Computed values

## Ni2SiO4 in Fd-3m
revPBE results
bulk modulus B: 185 GPa
expt.: bulk modulus = 227 GPa (single crystal, single-crystal X-ray diffraction in a diamond cell)

## CABB (Cs2AgBiBr6) in #225
LAK results
bulk modulus B: 25 GPa
expt.: bulk modulus = 27.3 GPa

## rock-salt AgCl in Fm-3m
DFT-LDA results
bulk modulus B: 70 GPa
expt.: bulk modulus = 44.04 GPa (face centered cubic)

## cubic barium difluoride
AM05 results
bulk modulus B: 57 GPa
expt.: bulk modulus = 57.6 GPa

## alpha-strontium orthophosphate in #166
HSE06+D3 results
bulk modulus B: 101 GPa
expt.: bulk modulus = 89.5 GPa (powder, room-temperature synchrotron XRD in multianvil press to 20 GPa)

## Ta4AlC3 in P63/mmc
PET-OMAD, Reuss's bound at 300 K, on a structure that the potential relaxed and DFT didn't results
bulk modulus B: 223 GPa
expt.: bulk modulus = 261 GPa (high-pressure X-ray diffraction)

## cesium tetrachlorocuprate(II) (Cs2CuCl4) in #62
rev-vdW-DF2 results
bulk modulus B: 15 GPa
expt.: bulk modulus = 15 GPa

## titanium silicocarbide MAX phase
BLYP results
bulk modulus B: 166 GPa
expt.: bulk modulus = 206 GPa (diamond-anvil cell XRD)

## AlTi2N in #194
OFR2 results
bulk modulus B: 169 GPa
expt.: bulk modulus = 169 GPa (powder, synchrotron X-ray diffraction in a diamond anvil cell to about 50 GPa)

## hexagonal chromium(I) hydride
LAK results
bulk modulus B: 66 GPa
expt.: bulk modulus = 248 GPa (298 K, DAC XRD compression)

## half-Heusler CoZrSb
HSE06 hybrid DFT results
bulk modulus B: 153 GPa
expt.: bulk modulus = 135 GPa

## cubic thorium oxide
DFT (PBEsol) results
bulk modulus B: 203 GPa
expt.: bulk modulus = 193 GPa (single crystal, 298 K, from ultrasonic single-crystal constants)

## Sn3Ce in #221
rev-vdW-DF2 results
bulk modulus B: 61 GPa
expt.: bulk modulus = 54 GPa

## Na3Li(SO4)2·6H2O in #161
DFT (PBE) results
bulk modulus B: 29 GPa

## ErPdBi in F-43m
DFT (PBEsol) results
bulk modulus B: 92 GPa

## monoclinic copper germanium sulphide
r2SCAN meta-GGA results
bulk modulus B: 82 GPa

## γ-germanium(IV) nitride
PET-MAD, Reuss's bound at 300 K, on a structure that the potential relaxed and DFT didn't results
bulk modulus B: 224 GPa
expt.: bulk modulus = 296 GPa (γ)

## Be4Si2O9H2 in #36, on the r2SCAN structure
RPA results
remark: Reuss's bound; only a stand-in for this quantity
bulk modulus B: 80 GPa
expt.: bulk modulus = 70 GPa (bertrandite, single crystal, isothermal, static compression)

## cubic Y2O3 in Ia-3
BEEF-vdW results
bulk modulus B: 134 GPa
expt.: bulk modulus = 145 GPa

## lead(II) chromate (PbCrO4) in #14
HSE06 hybrid DFT results
bulk modulus B: 32 GPa
expt.: bulk modulus = 57 GPa (powder, 295 K, X-ray diffraction in a diamond cell)

## rock-salt lead(II) telluride
DFT (PBE) results
bulk modulus B: 39 GPa
expt.: bulk modulus = 41.3 GPa (cubic, from single-crystal elastic constants)

## half-Heusler titanium nickel stannide
r2SCAN meta-GGA results
bulk modulus B: 137 GPa
expt.: bulk modulus = 124.9 GPa

## ε-FeSi in P213
rVV10 results
bulk modulus B: 212 GPa
expt.: bulk modulus = 168 GPa (B20 cubic, 300 K, high-pressure powder XRD)

## B2 ruthenium monoaluminide
optB86b-vdW results
bulk modulus B: 213 GPa
expt.: bulk modulus = 208 GPa

## zinc-blende AlP in F-43m
optB88-vdW results
bulk modulus B: 84 GPa
expt.: bulk modulus = 95 GPa

## mullite-type Ga4Bi2O9
DFT (PBEsol) results
bulk modulus B: 94 GPa
expt.: bulk modulus = 102 GPa (synchrotron powder XRD in diamond anvil cell)

## rhombohedral bismuth(III) telluride
r²SCAN+D4 results
bulk modulus B: 26 GPa
expt.: bulk modulus = 37.4 GPa (at room temperature)

## bcc elemental sodium
BLYP results
bulk modulus B: 7 GPa
expt.: bulk modulus = 6.8 GPa (isothermal)

## orthorhombic perovskite sodium trifluoromanganate
HSEsol results
bulk modulus B: 68 GPa

## rock-salt yttrium monosulphide in #225
PET-MAD, Reuss's bound at 300 K, on a structure that the potential relaxed and DFT didn't results
bulk modulus B: 89 GPa
expt.: bulk modulus = 96.95 GPa (single crystal, from ultrasonic single-crystal elastic constants)

## dilithium tetraborate (Li2B4O7) in #110
rev-vdW-DF2, Reuss's bound, as under hydrostatic pressure results
bulk modulus B: 36 GPa

## K2Cd(CN)4 in Fd-3m
r2SCAN meta-GGA results
bulk modulus B: 17 GPa